Computed values

| compound | symmetry | theory | volume [Å³/atom] | experimental value |
|---|---|---|---|---|
| CuInTe$_{2}$ | Pna2$_{1}$ | r2SCAN+rVV10 | 30 | CuInTe2 (I-42d): volume = 29.33 Å³/atom (diffraction) |
| W$_{4}$Zn$_{3}$ | P2$_{1}$/m | DFT-r2SCAN | 15 | - |